Simulation summary

Q: What does r2SCAN give for α-KBH4 (space group F-43m, no. 216)?
A: The ε∞ (r2SCAN) is 2.27.

Task: estimate the r2SCAN result for TlMn2Te2 (space group I4/mmm, no. 139).
Answer: heat of formation -0.39 eV/atom

Task: estimate the r2SCAN+U result for BaMnIrO6 (space group P-31c, no. 163).
Answer: V/N 14.5 Å^3/atom

Q: What does r2SCAN+rVV10 give for rock-salt BaTe (space group Fm-3m, no. 225)?
A: The V/N is 43.2 Å^3/atom.
In experiments on it, the volume is 42.62 Å³/atom (diffraction).

Task: estimate the PBE result for HfCoP (space group Pnma, no. 62).
Answer: calculated energy band gap 0.00 eV

Task: estimate the r2SCAN result for Ni2RhTiO6 (space group R3, no. 146).
Answer: crystallographic density Dx 6.10 g/cm³, formation energy ΔEcp relative to the most competing phases 35 meV per atom, cohesive energy Ec 5.37 eV/atom and DOS at EF 0.30 per eV per atom

Q: What does PBEsol+DMFT at 600 K, paramagnetic give for FeTaV2O8 (space group Immm, no. 71) (double counting: following, kelvin: 600)?
A: The paramagnetic DFT+DMFT gap is 0.0 eV, the maximum persistent local magnetic moment along one axis in the paramagnetic state (DMFT) is 4.6 μB and the largest DMFT instantaneous on-site magnetic moment (z component) is 4.69 μB.

Task: estimate the PBEsol+DMFT at 600 K, paramagnetic result for Ni2ScRuO6 (space group R3, no. 146) (double counting: following, kelvin: 600).
Answer: paramagnetic DFT+DMFT gap 1.6 eV, maximum persistent local magnetic moment along one axis in the paramagnetic state (DMFT) 2.6 μB and largest DMFT instantaneous on-site magnetic moment (z component) 2.81 μB

Task: estimate the r2SCAN result for Gd2AlSi2 (space group Immm, no. 71) (remark: the magnetic order is undecided).
Answer: magnetic moment per atom 2.93 μB/atom

Task: estimate the PBEsol+DMFT at 600 K with a fixed double counting, paramagnetic result for MnB4 (space group Immm, no. 71) (double counting: fixed, kelvin: 600).
Answer: DMFT gap in the paramagnetic phase 0.0 eV, m*/m_band (DMFT) 2.1, Sommerfeld coefficient γ per formula unit from DMFT 11.1 mJ/(mol K²), maximum persistent local magnetic moment along one axis in the paramagnetic state (DMFT) 0.5 μB and largest DMFT instantaneous on-site magnetic moment (z component) 1.81 μB

Q: What does LDA give for Er5C2N2 (space group C2/m, no. 12)?
A: The heat of formation is -1.12 eV/atom.

Task: estimate the r2SCAN result for CsSr3GeCl3 (space group Pm-3m, no. 221).
Answer: calculated smallest direct gap 0.37 eV

Q: What does DD-RSH-CAM with spin-orbit coupling give for PbIF (space group Pnma, no. 62)?
A: The calculated Eg^dir − Eg (DD-RSH-CAM) is 0.24 eV.

Q: What does r2SCAN give for FeAu(CN)3 (space group Cm, no. 8)?
A: The heat of formation is 0.35 eV/atom.

Task: estimate the PBEsol+U+V (U and V by linear response) result for TlCuF3 (space group I4/mcm, no. 140) (element: Cu).
Answer: energy gap at the PBEsol+U+V level 3.02 eV

Task: estimate the r2SCAN+rVV10 result for Ca3Cu2O4Br2 (space group I4/mmm, no. 139).
Answer: crystallographic density Dx 4.54 g/cm³, formation energy ΔEcp relative to the most competing phases -4 meV per atom and cohesive energy Ec 4.81 eV/atom

Task: estimate the r2SCAN+rVV10 result for Mg2MnPI3 (space group P3m1, no. 156).
Answer: calculated energy band gap 1.23 eV

Task: estimate the PBE result for CaNiCr2O6 (space group C2/c, no. 15).
Answer: calculated energy band gap 0.16 eV

Q: What does r2SCAN+rVV10 give for Hf3TeSe2S3 (space group Cmc21, no. 36)?
A: The magnetic moment per atom is 0.00 μB/atom.

Q: What does r2SCANh give for Rb2MoO4 (space group R3m, no. 160)?
A: The magnetic moment per atom is 0.00 μB/atom.

Q: What does r2SCAN give for ZrTiSi (space group P-62m, no. 189)?
A: The crystallographic density Dx is 5.26 g/cm³, the formation energy ΔEcp relative to the most competing phases is -48 meV per atom, the cohesive energy Ec is 5.86 eV/atom and the DOS at EF is 0.52 per eV per atom.

Q: What does r2SCAN give for Ca3C4N2 (space group P1, no. 1)?
A: The magnetic moment per atom is 0.00 μB/atom.

Task: estimate the HSE06 result for LiYO2 (space group R-3m).
Answer: magnetic moment per atom 0.00 μB/atom

Q: What does r2SCAN give for Eu3BO6 (space group Cmc21, no. 36)?
A: The largest atom-resolved magnetic moment is 5.96 μB, the net magnetization is 1.62 T and the energetic preference for ferromagnetism over the lowest-lying alternative ordering is 7 meV per magnetic atom.

Task: estimate the r2SCAN result for TiIrSi (space group Pnma, no. 62).
Answer: magnetic moment per atom 0.00 μB/atom

Task: estimate the r2SCAN result for Ta2CrB6 (space group P6/mmm).
Answer: B0 275 GPa

Q: What does PBE give for Ba2RuO6 (space group Fm-3m, no. 225)?
A: The magnetic moment per atom is 0.00 μB/atom.

Task: estimate the r2SCAN result for AsSeS (space group I212121).
Answer: magnetic moment per atom 0.00 μB/atom

Q: What does r2SCAN+rVV10 give for YBeNS (space group P63mc, no. 186)?
A: The magnetic moment per atom is 0.00 μB/atom.

Task: estimate the PBE0 result for EuIF (space group P4/nmm, no. 129).
Answer: Eg (PBE0) 4.11 eV

Task: estimate the r2SCAN+U result for FePdF5 (space group C2/c, no. 15).
Answer: V/N 13.4 Å^3/atom

Q: What does r2SCAN give for RbP3O8 (space group P1, no. 1)?
A: The heat of formation is -2.24 eV/atom.